DFT results

We ran PBE on LiBaMgAuAs2 (No. 12) and found that its volume per atom is 23.8 Å³ per atom. When HfMnSb (No. 62) is calculated with r2SCAN, the net spin moment is 0.00 μ_B/atom. We ran r2SCANh on Cs2NaMoF6 (Fm-3m) and found that its theoretical energy gap is 4.24 eV. When PbGeO3 (No. 163) is calculated with r2SCAN+rVV10, the shear modulus is 32 GPa and the elastic modulus is 79 GPa. We ran r2SCAN on LiBaSb (No. 62) and found that its volume per atom is 31.1 Å³ per atom. As measured, LiBaSb (P63/mmc) has a volume of 31.22 Å³/atom (293 K, diffraction). When LiTaO2F2 (I-4m2) is calculated with HSE06, the bulk modulus calculated with the HSE06 hybrid functional is 75 GPa, the HSE06 shear modulus G is 50 GPa and the modulus of elasticity (HSE06) is 123 GPa. When Na2Co3Sb2O7 (No. 143) is calculated with r2SCAN+U, the volume per atom is 15.3 Å³ per atom. When NaAlH4 (No. 63) is calculated with r2SCAN, the net spin moment is 0.00 μ_B/atom. When Ca5Fe3O12 (No. 2) is calculated with r2SCAN+U, the largest site-resolved magnetic moment is 3.44 μB and the magnetization is 0.51 T. We ran r2SCAN on CaRh2As2 (No. 139) (non-spin-polarized) and found that its mass density is 7.35 g/cm³, its cohesive energy is 4.58 eV atom⁻¹ and its density of states at the Fermi level is 0.62 per eV per atom. We ran r2SCAN on CaAlTaO5 (No. 15) and found that its ΔH_f is -3.33 eV atom⁻¹. When Zr3N3SBr (No. 63) is calculated with r2SCAN, the mass density is 5.04 g/cm³, the decomposition energy ΔE_d (compound minus competing phases) is 117 meV atom⁻¹ and the cohesive energy is 6.30 eV atom⁻¹.